Computed values

PBEsol predicts that orthorhombic Ge₂N₂O in Imm2 has a cell volume per atom of 13.8 Å3/atom. In experiments on Ge2N2O (Cmc21), the volume is 13.68 Å³/atom (diffraction).

WC gives anti-CdCl2-type Cs₂O a cell volume per atom of 35.2 Å3/atom. Experiment gives it a volume of 33.10 Å³/atom (diffraction).